Computed values

[HSE06+D3] C6H4N2O4 [P2_1/c, monoclinic], at a pressure of 4.5 GPa: volume = 8.7 Å³ per atom; vs experiment: C6H4N2O4 (P21/c) at ambient pressure: volume 10.37 Å³/atom (90 K, diffraction)
[PET-MAD-S 1.6 (machine-learned potential)] Hf4N3 [R-3m, rhombohedral]: volume = 13.2 Å³ per atom
[LDA] AsCl3 [R-3], at 4 GPa (remark: doubtful: it relaxed to a cell whose proportions differ from the given one's by over 8%): volume = 21.0 Å³ per atom
[GGA-PBEsol] BaCaCdSb2 [Cmc2_1, orthorhombic]: volume = 32.0 Å³ per atom